Benchmark for K3As (P63/mmc)

Lattice constant a: calculated: DFT (LDA) 5.626 Å; DFT-PBEsol 5.755 Å | experiment: 5.794 Å (Na3As type); 5.782 Å (Na3As type); 5.78 Å (D0_18); 5.79 Å (DO18)
Density: calculated: r2SCAN+rVV10 2.19 g/cm³; DFT-PBEsol 2.183 g/cm³; DFT (LDA) 2.341 g/cm³; vdW-DF-cx 2.17 g/cm³; DFT-r2SCAN 2.15 g/cm³; HSE06+D3 2.33 g/cm³; vdW-DF3-opt2 2.19 g/cm³ | experiment: 2.14 g/cm³
Volume: calculated: PET-OMat-S (machine-learned potential) 38.71 Å³/atom; HSE06+D3 34.21 Å³/atom; r2SCAN+rVV10 36.36 Å³/atom; PET-OMAD-S (machine-learned potential) 36.49 Å³/atom; DFT-r2SCAN 37.18 Å³/atom; DFT (LDA) 33.95 Å³/atom; vdW-DF-cx 36.77 Å³/atom; DFT-PBEsol 36.55 Å³/atom; vdW-DF3-opt2 36.41 Å³/atom; PET-OMAD-S+D3(BJ) (machine-learned potential) 33.55 Å³/atom | experiment: 36.99 Å³/atom (diffraction)